As$_{2}$Se$_{3}$ (R$\bar{3}$m), two-dimensional (2D) nanosheet, layer number N = 1 by PBE+D3(BJ) -> energy of cleavage 0.42 J m-2
Cd$_{2}$HgSeTe$_{2}$ (Imm2) by PBE -> ΔH$_{f}$ -0.39 eV per atom
Co3Ni2Si10 (C2/m), Al substituting for Co (site 2 of 2), 1 in 6 by PET-OMat-S (machine-learned potential) -> substitution energy 3.17 eV
WMoS$_{2}$Se$_{2}$ (Cm), two-dimensional (2D) nanosheet, number of layers: 2 by LDA (remark: doubtful) -> CBM depth below vacuum 4.23 eV
Zr$_{2}$CN(110) (P4/mmm), film thickness 7.0 Å by RPBE -> electron work function 2.72 eV
Hf$_{3}$S$_{5}$Se (R3), two-dimensional (2D) nanosheet, number of layers: 2 by LDA -> harmonic mean of the directional hole effective masses 0.223 m_e
HfSnGe$_{2}$Si$_{2}$N$_{8}$ (Pm) by PET-MAD-S 1.6 (machine-learned potential) -> B$_{0}$ 178 GPa
BaPtP (P2$_{1}$3), substitutional rubidium on the barium site, 1-in-8 replacement by LDA (remark: doubtful: it includes the strain energy of another functional's geometry) -> substitution energy 1.64 eV
LaP3O9 (C2221), neutral O vacancy (site 4 of 5), 26-atom cell by r2SCAN -> average outward displacement of the defect's nearest neighbors -0.179 Å, maximum host-atom displacement 0.276 Å
SrAuSi$_{3}$ (I4mm), substitutional indium on the gold site, 1-in-5 replacement by PBEsol -> electronic DOS in a window of about ±0.4 eV centered on the Fermi energy 0.259 states/eV per atom
BaTaS$_{3}$(10$\bar{1}$0) (P6$_{3}$/mmc), film thickness 6.0 Å by PBEsol -> electron work function 2.81 eV
zinc-blende GaN (F-43m), (110) surface, 4.8 Å film by PET-OMat-S (machine-learned potential) -> specific surface energy 1.80 J m-2
FeSbS (P2$_{1}$/c) by HSEsol -> calculated minimum direct band gap 1.712 eV
PbBi (P4/mmm), (110) surface, 4.9 Å film by PBE -> calculated band-gap energy 0.00 eV
ScYSi$_{2}$O$_{7}$ (C2) by r2SCAN -> lattice parameter a 6.716 Å, unit-cell parameter b 8.680 Å, lattice constant c 4.683 Å
InAl3O6 (R3), Zr substituting for Al (site 1 of 3), 1 in 12 by LDA (remark: doubtful) -> total spin magnetic moment of the cell 0.000 μ_B, largest local spin magnetic moment μ$_{spin}$ 0.000 μ_B
In5As4Sb (I-4m2), (100) surface, 4.4 Å film by LDA (remark: doubtful: it includes the strain energy of another functional's geometry) -> specific surface energy 0.53 J m-2
HfTiN$_{2}$ (P4/mmm), substitutional oxygen on the nitrogen site (next to 4 Hf and 2 Ti), 1-in-16 replacement by r2SCAN -> electronic DOS in a window of about ±0.4 eV centered on the Fermi energy 0.398 states/eV per atom
L12 Pd3Sn (Pm-3m), (111) surface, 7.0 Å film by PBE -> electron work function 4.69 eV
LiNbO3-type LiTaO$_{3}$(11$\bar{2}$0), film thickness 10.4 Å by HSE06@PBE -> calculated minimum direct band gap 5.279 eV [experimental value: bulk LiTaO3 (R3c): smallest direct gap = 4.9 eV (298 K)]
Pb2HfTiO6 (P4mm), Al substituting for Pb, 1 in 8 by PET-OMat-S+D3(BJ) (machine-learned potential) -> substitution energy -1.38 eV
scheelite LaNbO$_{4}$ by WC -> mean atomic volume 13.9 A^3/atom [experimental value: LaNbO4 (C2/c): volume = 13.85 Å³/atom (diffraction)]
Al$_{3}$PAs$_{2}$ (Imm2), substitutional germanium on the phosphorus site, 1-in-5 replacement by PBE (remark: doubtful: it includes the strain energy of another functional's geometry) -> substitution energy 2.30 eV
hexagonal LaCl$_{3}$ by r²SCAN+D4 -> calculated minimum direct band gap 4.629 eV [experimental value: band gap = 7.0 eV]